First-principles data

Within r2SCAN+rVV10, TiOF2·2H2O [P2_1, monoclinic] is found to have a V/N of 8 Å³/atom.

Within r2SCAN+rVV10, Ga2 Pt1 Rb1 [R-3m, rhombohedral] is found to have a shear modulus of 8 GPa and a Young's modulus E of 21 GPa.

Within HSE06 hybrid DFT, λ-Ta2O5 [Pbam, orthorhombic] is found to have a computed E_g (direct) of 3.75 eV and a computed E_gap with SO coupling of 3.71 eV. Experimentally, Ta2O5 (Amm2) has a band gap of 4.0 eV (powder, diffuse reflectance). Experimentally, Ta2O5 (phase not stated) has a band gap of 3.9 eV.

Lu3 O7 Ta1 [P1, triclinic] was studied in r2SCAN meta-GGA, where its net magnetization equals 0.0 Bohr magnetons per atom.

Within r2SCAN meta-GGA, an Ag1 Ba4 Ge1 Hg1 Sb1(312) slab [P4/mmm, tetragonal] is found to have a specific surface energy of 0.5 J/m^2.

The (111) surface of MnBr3 [Fddd] was studied in r2SCAN meta-GGA (remark: on (111), O next to Mn, H to Br), where its DFT-r2SCAN reaction barrier for H2O dissociation starting from the free molecule and clean surface equals 0.86 eV, its DFT-r2SCAN reaction barrier for H2O dissociation from the adsorbed molecular precursor equals 1.52 eV, its energy of the H2O dissociation transition state with the r2SCAN functional equals 0.86 eV and its DFT-r2SCAN energy of side-by-side H2O dissociation products equals 0.62 eV.

Within r2SCAN meta-GGA, Ba4 In1 Nb2 O12 Zn1 [P4/mmm, tetragonal] is found to have a volumetric mass density of 6.56 g cm⁻³, an energy relative to the most stable decomposition products of 46 meV per atom, a crystal binding energy relative to isolated atoms of 5.72 eV atom⁻¹ and a DOS at E_F of 0.36 per eV per atom.

Within the study of adsorption in HSE06 (starting from r2SCAN+rVV10's structures), the (001) surface of CuInZr2S6 [P21/m] (slab: large) is found to have an adsorption energy E_ads of CO calculated with the HSE06 hybrid functional of -0.86 eV.